With PET-MAD-S 1.6+D3(BJ) (machine-learned potential), we obtain for Rb3Na2Br5 (I4/mmm) a volume of 34.9 Å³/atom.
Calculations on LiGdOS (P4/nmm) with MACE-MPA-0 (machine-learned potential) yield a volume of 16.4 Å³/atom.
Calculations on NbCoPb (F-43m, No. 216) ((110) biaxial strain, ε = +1.5%) with PET-OMAD-S (machine-learned potential) yield a volume of 18.1 Å³/atom.
With r²SCAN, we obtain for hafnium zirconate (HfZrO4) (Pc, No. 7) (-0.5% [100] uniaxial strain) a volume of 11.6 Å³/atom.
Calculations on MnFe2 (Fmmm, No. 69) with PET-OMat-S (machine-learned potential) yield a volume of 11.2 Å³/atom.
Calculations on Co3PdGeSi3 (Pm, No. 6) with PBEsol yield a volume of 12.5 Å³/atom.
Calculations on PdAgCu2 (P4/mmm, No. 123) ((001) biaxial strain, ε = -0.75%) with EAM (force field) yield a volume of 14.1 Å³/atom.
With PBE, we obtain for CuAu-type InGaP2 a volume of 23.7 Å³/atom.
Calculations on rutile-type calcium dibromide (P4_2/mnm, No. 136) (+2% [110] uniaxial strain) with PBEsol yield a volume of 33.2 Å³/atom. In the lab, unstrained CaBr2 (Pnnm) shows a volume of 32.74 Å³/atom (diffraction).
Calculations on zircon-type yttrium vanadate with PBEsol yield a volume of 13.1 Å³/atom. In experiments on it, the volume is 13.28 Å³/atom (diffraction).
Calculations on RbLaIrO4 (I4mm, No. 107) ((100) biaxial strain, ε = -1%) with PBE yield a volume of 14.5 Å³/atom.
Calculations on TiMoVN3 (Imm2) with PBEsol yield a volume of 9.2 Å³/atom.
Calculations on Heusler VMn2Al with PBEsol (remark: doubtful) yield a volume of 11.8 Å³/atom.
With SevenNet-0 (machine-learned potential), we obtain for Hf3TiO8 (Pmmm) a volume of 12.2 Å³/atom.
Calculations on HfSTe (R3m) with PBE yield a volume of 29.4 Å³/atom.
With PBE, we obtain for 2H delafossite copper aluminum dioxide a volume of 10.3 Å³/atom. In experiments on CuAlO2 (P63/mmc), the volume is 9.99 Å³/atom (diffraction).
Calculations on SnSiO4 (I4_1md, No. 109) with LDA yield a volume of 9.8 Å³/atom.
Calculations on TiWSi4 (Amm2, No. 38) ((001) biaxial strain, ε = -2.4%) with r²SCAN yield a volume of 13.7 Å³/atom.
Calculations on CaCdAsI (Pmm2, No. 25) (under 1 GPa pressure) with LDA yield a volume of 34.9 Å³/atom.
Calculations on V2Se5 (I4/mmm) (at 6 GPa) with r²SCAN yield a volume of 27.9 Å³/atom.
Calculations on In2AsBi (P-4m2, No. 115) with LDA yield a volume of 25.0 Å³/atom.
Calculations on zinc monosulfide (ZnS) (P3m1, No. 156) with Stillinger-Weber (force field) yield a volume of 19.7 Å³/atom. Experiment gives ZnS (10-layer polytype, P63mc) a volume of 19.76 Å³/atom (diffraction).
Calculations on SnPb3S4 (Pm-3m) with PBEsol yield a volume of 25.2 Å³/atom.
With r2SCAN+D3(BJ), we obtain for aluminium antimonide (AlSb) a volume of 29.0 Å³/atom. In the lab, it shows a volume of 28.86 Å³/atom (diffraction).